HSE06 predicts that MgGa2S4 (magnesium gallium sulfide) (space group C2/c) has a formation enthalpy of -1.04 eV per atom. HSE06 predicts that delafossite CuAlO2 (space group R-3m) has a formation enthalpy of -2.19 eV per atom. vdW-DF2 gives α-aluminium oxide hydroxide a formation enthalpy of -2.50 eV per atom. When it is measured, the formation enthalpy is -1000 kJ/mol (α, orthorhombic, 298.15 K). rVV10 gives antifluorite Mg2Ge (space group Fm-3m) a formation enthalpy of -0.25 eV per atom. Experimentally, it has a formation enthalpy of -27.53 kcal/mol (298 K). optB86b-vdW gives BIBO (BIBO) a formation enthalpy of -2.25 eV per atom. vdW-DF2 predicts that siderite (FeCO3) (space group R-3c) has a formation enthalpy of -1.37 eV per atom. In the lab, it shows a formation enthalpy of -750.7 kJ/mol, or -1.556 eV/atom (calcite structure, powder, 298 K, transposed temperature drop calorimetry with thermodynamic cycle). LDA predicts that baddeleyite-type hafnium(IV) oxide has a formation enthalpy of -3.87 eV per atom. In experiments on it, the formation enthalpy is -1144.7 kJ/mol (monoclinic, 298 K). revTPSS gives orthorhombic perovskite samarium scandium oxide a formation enthalpy of -3.56 eV per atom. r2SCAN, corrected for spin-orbit coupling predicts that hexagonal Laves phase YOs2 has a formation enthalpy of -0.36 eV per atom. In experiments on it, the formation enthalpy is -74.4 kJ/mol, or -0.257 eV/atom (powder, direct synthesis calorimetry at 1473 K). PBEsol predicts that double perovskite Ca2AlNbO6 has a formation enthalpy of -3.10 eV per atom. PBEsol+U gives fluorite TbO2 (space group Fm-3m) (4f electrons in the valence) a formation enthalpy of -2.79 eV per atom. Experiment gives TbO2 (Fm-3m) a formation enthalpy of -971.5 kJ/mol (298 K). revPBE+D3 predicts that TiCl4 (tetrachlorotitanium) (space group P21/c) has a formation enthalpy of -1.64 eV per atom. PBEsol gives MoF5 (space group C2/m) (remark: it relaxed far from the starting structure) a formation enthalpy of -2.48 eV per atom. Measurements on it find a formation enthalpy of -1387 kJ/mol (alkaline hydrolysis calorimetry). revTPSS gives Ba2SmInTe5 (space group Cmc21) a formation enthalpy of -1.39 eV per atom. LAK predicts that A15 V3Ge (space group Pm-3n) has a formation enthalpy of -0.34 eV per atom. Measurements on it find a formation enthalpy of -141.2 kJ/mol (cubic, 298 K). PBE0 predicts that CsCuZrS3 (space group Cmcm) has a formation enthalpy of -1.46 eV per atom.